Computed values

formula	symmetry	case	functional	remark	result	experiment
RuNiSi4	R-3m	at 2.5 GPa	DFT (PBEsol)	-	volume 14 Å³ per atom	-
Mn2SbPSe6	-	sheet	revPBE	-	magnetic moment 0.8 μB per atom	-
CdI2-type manganese(II) iodide	-	at 8 GPa	DFT-LDA	not the ground state	lowest optical phonon at the zone centre (negative if imaginary) 93.82 cm⁻¹	-
V$_{2}$In$_{2}$O$_{3}$S$_{3}$	C2	spins alternating (100) planes	DFT (PBE)	-	magnetic moment 0.0 μB per atom	-
GaScO$_{3}$	R32	-	DFT (PBE)	doubtful: it includes the strain energy of another functional's geometry	formation energy -2.6 eV per atom	-
Hg$_{2}$CaP$_{2}$	I4/mmm	-	DFT-LDA	-	density of states within about 0.2 eV of the Fermi level 0.350 states/eV per atom	-
CoMnV$_{2}$As$_{2}$	R3m	-4.5% biaxial strain in the (11-20) plane	DFT (PBE)	doubtful: the gap is so narrow that the bands may be crossed or inverted	theoretical band gap 0.1 eV	-
RuV4TaO12	Cmmm	-	DFT (PBE)	-	magnetic moment 0.2 μB per atom	-
WC-type niobium nitride	-	-2.4% biaxial strain in the (10-10) plane, other dimensions held	DFT (PBE)	without LO-TO splitting	highest zone-center phonon 589 cm⁻¹	-
boron antimonide	-	2D sheet	DFT (PBEsol)	-	theoretical band gap 0.3 eV	-
TiTaC2	P4/mmm	-	SevenNet-l3i5 (machine-learned potential)	-	shear modulus (Hill average) 189.2 GPa; Young's modulus (Hill average) 466.7 GPa; elastic constant C11 529.8 GPa; elastic constant C12 226.8 GPa; elastic constant C13 111.0 GPa; elastic constant C33 667.9 GPa	-
V$_{3}$NbO$_{8}$	C222	-	DFT (PBEsol)	-	magnetic moment 0.3 μB per atom	-
Be$_{2}$Na$_{2}$O$_{3}$	P2$_{1}$/c	+3.38% shear strain between [001] and [010]	DFT (PBEsol)	-	lowest optical phonon at the zone centre (negative if imaginary) 99.57 cm⁻¹	-
Cd$_{3}$CTe	Pmmm	-	RPBE	-	formation energy 0.5 eV per atom	-
CoB	Cmcm	+1.2% uniaxial strain along [100]	PET-OMat-S (machine-learned potential)	-	volume 8 Å³ per atom	unstrained CoB (Pnma): volume 7.86 Å³/atom (diffraction)
β-strontium disilicide	I4$_{1}$/amd	-2.4% uniaxial strain along [001]	r2SCAN meta-GGA	-	density of states within about 0.2 eV of the Fermi level 0.286 states/eV per atom; energy relative to the unstrained cell 6.418 meV/atom; uniaxial stress, positive in tension -3.738 GPa	-
Cu$_{7}$AgO$_{4}$	P2/m	-	DFT (PBE)	-	electron effective mass 1.67 electron masses	-
SnSi4Ge5	Cm	-	GLLB-SC	-	theoretical band gap 0.6 eV	-
MnCuO$_{2}$	P$\bar{1}$	at 10 GPa	LDA+U	-	electron effective mass 0.94 electron masses	-
Cu$_{5}$Ir	R$\bar{3}$m	-	DFT (PBE)	-	formation energy 0.4 eV per atom	-
LiGaTe2	P4/mmm	-	PET-MAD-S 1.6 (machine-learned potential)	-	highest zone-centre vibration of the computed cell 248.5 cm⁻¹	-
cubic Laves phase Rh$_{2}$Ca	-	-	LAK	-	volume 19 Å³ per atom	-
Rh$_{2}$YSi$_{2}$	I4/mmm	-	PBEsol+SOC	-	density of states within about 0.2 eV of the Fermi level 0.454 states/eV per atom	-
TaNbRu6	P4/mmm	-1.5% uniaxial strain along [100]	DFT (PBEsol)	-	theoretical band gap 0.0 eV	-